compound  symmetry  case  theory  remark  result  lab value
A-type La$_{2}$O$_{3}$  -  -4.5% (11$\bar{2}$0) biaxial strain  DFT (PBEsol)  -  calculated smallest direct gap 3.845 eV  La2O3 (C-form, Ia-3): optical gap = 5.6 eV (film, onset of strong absorption, UV absorption edge)
Bi2SbAsSe3Te3  -  sheet  HSEsol  doubtful  ionization potential 5.8 eV  -
In$_{2}$S$_{3}$  -  two-dimensional (2D) nanosheet  DFT (PBEsol)  -  calculated smallest direct gap 1.804 eV  -
BaFe$_{2}$ZrO$_{6}$  P4/mmm  -  SevenNet-l3i5 (machine-learned potential)  -  volume 12 Å³/atom  -
ordered Hf$_{0.75}$Zr$_{0.25}$O$_{2}$  Amm2  +0.5% [001] uniaxial strain  PET-OMAD-S (machine-learned potential)  -  volume 11 Å³/atom  -
ZnO  -  -  HSE06@PBE  -  calculated band gap 2.5 eV  band gap = 3.4 eV (0 K)
CrFe$_{2}$Ni  P4mm  -  r2SCAN meta-GGA  -  calculated band gap 0.0 eV  -
RuCuAl$_{12}$  Amm2  -  r2SCAN meta-GGA  -  density of states within about 0.4 eV of the Fermi level 0.384 states/eV per atom  -
Ge$_{2}$Al$_{2}$Se$_{5}$  P$\bar{3}$m1  -  DFT-LDA  -  lowest optical phonon at the zone centre (negative if imaginary) -38.58 cm⁻¹  -
Ti$_{3}$Ni$_{3}$GeSi$_{2}$  P$\bar{6}$  -  PW91  -  formation energy -0.8 eV/atom  -
B20 MnSi  -  -1.6% [111] uniaxial strain  MACE-MPA-0 (machine-learned potential)  -  volume 12 Å³/atom  unstrained MnSi (P213): volume = 11.82 Å³/atom (diffraction)
zinc-blende AlAs  F-43m  +2% biaxial strain in the (111) plane, other dimensions held  DFT (PBE)  -  mean distance to the nearest neighbour 2.498 Å; shortest distance from Al to its first shell of neighbours 2.498 Å; longest distance from Al to its first shell of neighbours 2.519 Å  -
MgNiClBr$_{3}$  -  two-dimensional (2D) nanosheet  HSE03  -  ionization potential 7.3 eV  -
YScAl$_{2}$O$_{6}$  P$\bar{3}$m1  -  DFT (PBEsol)  -  volume 11 Å³/atom  -
InGa$_{2}$As$_{3}$  Imm2  +0.5% (010) biaxial strain  GFN1-xTB (tight binding)  -  volume 25 Å³/atom  -
Co$_{3}$Pd  C2/m  +0.75% (001) biaxial strain  DFT (PBEsol)  -  volume 12 Å³/atom  -